Computed values

ZnTa2O6 (P42/mnm) / PBE0 / calculated least direct gap: 5.28 eV [observed: ZnTa2O6 (Pbcn): band gap = 4.36 eV]
α-Cd3P2 (P42/nmc), on the r2SCAN structure / r2SCAN0 / calculated least direct gap: 1.52 eV [observed: band gap = 0.56 eV (tetragonal, low temperature, from Kane-model analysis, optical measurements)]
rock-salt CsF (Fm-3m), on the r2SCAN structure / G0W0@HSE06 / calculated least direct gap: 9.95 eV
vacancy-ordered double perovskite Cs2TeBr6, at the r2SCAN+rVV10 geometry / DD-r2SCANH with spin-orbit coupling / calculated least direct gap: 3.46 eV
trigonal Li2ZrF6 / vdW-DF2 / calculated least direct gap: 6.60 eV
Sr4V2O4(Se2O5)(SeO3)4 (Fdd2) / MS2 / calculated least direct gap: 3.03 eV [observed: band gap = 2.66 eV (powder, UV-vis diffuse reflectance)]
monoclinic Cu2GeS3 / HSE06 / calculated least direct gap: 1.35 eV [observed: band gap = 1.65 eV (powder, 295 K, quantum-efficiency edge)]
Na3Li(SO4)2·6H2O (R3c) / AM05 / calculated least direct gap: 5.36 eV
scheelite-type PbWO4, r²SCAN-relaxed geometry / r2SCANh / calculated least direct gap: 4.47 eV [observed: band gap = 3.9 eV (scheelite)]
Cs2CdGe3Se8 (P2_12_12_1) / PBE / calculated least direct gap: 1.54 eV [observed: band gap = 2.49 eV (orthorhombic)]
Hg7InS6Cl5 (P-1) / BEEF-vdW / calculated least direct gap: 1.45 eV
PbVO3Cl (Pnma) / r2SCANh / calculated least direct gap: 3.27 eV [observed: band gap = 2.25 eV (powder, diffuse reflectance)]
GaCl3 (C2/m) / r2SCANh / calculated least direct gap: 5.68 eV
BaHgSe2 (Pmc2_1) / r2SCAN+D4 / calculated least direct gap: 1.23 eV [observed: band gap = 1.56 eV (optical diffuse reflectance spectroscopy)]
rutile-type FeF2 / r2SCAN / calculated least direct gap: 1.28 eV
cubic perovskite KMnF3 / revTPSS / calculated least direct gap: 2.71 eV